Computed values

Compound & Space group & System & observed & Method & Remark & Result \\
\hline
tetragonal ZrCoNiSi₂ & I4̄m2 & hafnium on the zirconium site, 1-in-5 replacement & - & GGA-PBEsol & - & density of states within about 0.4 eV of the Fermi energy 0.652 states/eV per atom; spin polarisation in the vicinity of the Fermi level 1.72 %; largest local magnetic moment (spin contribution) 0.395 Bohr magnetons \\
LiFe6Ge4 & R-3m & (0001) surface, 6.4 Å film & - & SevenNet-l3i5 (machine-learned potential) & - & surface energy γ 1.44 J m⁻² \\
hexagonal ordered Mo₀.₅W₀.₅S₂ & P6̄m2 & +1.6% biaxial strain in the (0001) plane & unstrained Mo0.5W0.5S2 (alloy, P63/mmc): band gap = 1.4 eV (photoluminescence at ambient conditions) & HSE06@PBE & doubtful: the step to a band edge, which was taken from another method's bands, may not hold here & calculated maximum gap around the Fermi energy 1.219 eV; calculated gap between the highest occupied and lowest unoccupied levels 1.219 eV \\
LaB6 & Pm-3m & (110) surface, 11.8 Å film & - & GGA-PBE & - & average nearest-neighbour interatomic distance 1.866 angstrom; geometric slab thickness excluding atomic radii 10.53 angstrom; shortest interatomic distance 1.660 angstrom \\
orthorhombic CrSBr (chromium thiobromide) & Pmmn & 2D form, 2-layer slab & - & LDA & - & CBM depth below vacuum 5.52 eV \\
orthorhombic WO₂F₂ (tungsten dioxydifluoride) & Pmc2₁ & - & - & rev-vdW-DF2 & doubtful & average nearest-neighbour interatomic distance 1.820 angstrom \\
monoclinic Sn₂Ge₂C & Cm & indium on the tin site (site 2 of 4), In doping level: 12.5% & - & r²SCAN & doubtful & density of states within about 0.4 eV of the Fermi energy 0.123 states/eV per atom \\
L11 PtCu & R3̄m & (112̄0)-oriented surface, film 6.8 angstroms in thickness & - & LDA & - & density of states within about 0.2 eV of the Fermi energy 0.710 states/eV per atom \\
Ti4Ni4SiGe3 & P-43m & - & - & MACE-MPA-0+D3(BJ) (machine-learned potential) & - & compression modulus 152 GPa \\
rhombohedral ordered AlP₀.₅As₀.₅ & R3m & (112̄0)-oriented surface, film 4.0 angstroms in thickness & - & revPBE+D3(BJ) & - & IP 5.79 eV \\
β-tritin tetranitride & - & (0001)-oriented surface, film 5.2 angstroms in thickness & - & PBEsol+D3 & - & work function 5.60 eV \\
rhombohedral ScBi₂AlO₆ & R3 & neutral interstitial lithium, supercell size: 40 atoms, reference: pure elements & - & GGA-PBEsol & - & formation enthalpy 1.20 eV \\